{"formula": "GaAl₂P₃", "sg": "I-4m2", "case": "+2% (100) biaxial strain, out-of-plane dimension fixed", "xc": "GW (G0W0 from PBEsol)", "theoretical energy band gap [eV]": 2.21}
{"formula": "LiOH", "sg": "P4/nmm", "case": "+1.5% uniaxial strain along [100]", "xc": "PBE+D3(BJ)", "theoretical energy band gap [eV]": 4.33}
{"formula": "Cu₃NbSe₂S₂", "sg": "Cmm2", "case": "ε_biax = +0.5% in the (001) plane", "xc": "HSE06", "theoretical energy band gap [eV]": 2.37}
{"formula": "Ga2PAs", "sg": "P213", "case": "on the lattice of In2PAs", "xc": "HSEsol", "theoretical energy band gap [eV]": 0.00, "observed": "unstrained Ga2PAs (alloy, F-43m): band gap 2.0 eV (300 K)"}
{"formula": "halite (NaCl)", "case": "under an applied pressure of 3 GPa", "xc": "revPBE", "theoretical energy band gap [eV]": 5.52, "observed": "NaCl (rock salt (B1), Fm-3m) at ambient pressure: band gap 8.44 eV"}
{"formula": "TiSi₂O₆", "sg": "C2", "xc": "PBE0", "theoretical energy band gap [eV]": 6.81}
{"formula": "WSeTe", "sg": "P-6m2", "case": "-1% biaxial strain in the (0001) plane", "xc": "HSE06@PBE", "remark": "doubtful: the step to a band edge, which was taken from another method's bands, may not hold here", "theoretical energy band gap [eV]": 1.18}
{"formula": "Sc3AlN4", "sg": "Pm", "xc": "SCAN", "theoretical energy band gap [eV]": 1.42}
{"formula": "CaAl₂HfO₆", "sg": "Imm2", "case": "under an applied pressure of 9 GPa", "xc": "HSE06@PBE", "theoretical energy band gap [eV]": 6.07}
{"formula": "Cu", "sg": "Fm-3m", "xc": "optB88-vdW", "theoretical energy band gap [eV]": 0.00, "observed": "band gap 0 eV (a metal, no gap)"}
{"formula": "Y2Sc2AlN5", "sg": "R3m", "xc": "PBEsol", "remark": "doubtful: the gap is so narrow that the bands may be crossed or inverted", "theoretical energy band gap [eV]": 0.04}
{"formula": "Pb₃ZrTi₂O₉", "sg": "P4mm", "xc": "HSE06", "theoretical energy band gap [eV]": 3.09}
{"formula": "RuSe2", "sg": "Pnnm", "xc": "PBE", "theoretical energy band gap [eV]": 0.64, "observed": "RuSe2 (Pa-3): optical gap 1.0 eV (300 K, direct)"}
{"formula": "ordered InP₀.₅As₀.₅", "sg": "R3m", "xc": "HSE03", "theoretical energy band gap [eV]": 0.66}
{"formula": "ordered W₀.₇₅Mo₀.₂₅S₂", "sg": "Pmm2", "case": "ε_biax = -3.6% in the (010) plane", "xc": "GFN1-xTB (tight binding)", "theoretical energy band gap [eV]": 1.49, "observed": "W0.75Mo0.25S2 (alloy, P63/mmc): band gap 2.27 eV (1 layer, 300 K, scanning tunnelling spectroscopy)"}
{"formula": "ordered AlAs₀.₇₅Sb₀.₂₅", "sg": "R3m", "xc": "HSEsol", "theoretical energy band gap [eV]": 1.26}
{"formula": "In₃Al₂GaSe₆", "case": "2D slab, in-plane ε_xx = ε_yy = +2.25%", "xc": "PBEsol", "theoretical energy band gap [eV]": 1.49}
{"formula": "ordered TiCoGe₀.₅Si₀.₅", "sg": "Pmn2₁", "xc": "PBE", "theoretical energy band gap [eV]": 0.00}
{"formula": "ordered Hf₀.₅Zr₀.₅O₂", "sg": "Pc", "case": "ε_biax = -1% in the (100) plane", "xc": "HSE06@PBE", "theoretical energy band gap [eV]": 5.83}
{"formula": "SrSnHf₂O₆", "sg": "Pmm2", "xc": "revTPSS", "theoretical energy band gap [eV]": 2.83}
{"formula": "ScInGa₂O₆", "sg": "P-3m1", "case": "-3% (10-10) biaxial strain, out-of-plane dimension fixed", "xc": "HSE06", "theoretical energy band gap [eV]": 4.26}
{"formula": "LiHfZr₂", "sg": "Pmm2", "case": "under an applied pressure of 6 GPa", "xc": "TPSS", "theoretical energy band gap [eV]": 0.00}
{"formula": "Ca₂AlTaO₆", "sg": "I4/m", "case": "under an applied pressure of 8 GPa", "xc": "RPBE", "theoretical energy band gap [eV]": 4.25}
{"formula": "rutile-type SiO₂", "xc": "PBE0", "theoretical energy band gap [eV]": 7.96, "observed": "optical gap 8.75 eV (single crystal, 290 K, optical absorption threshold)"}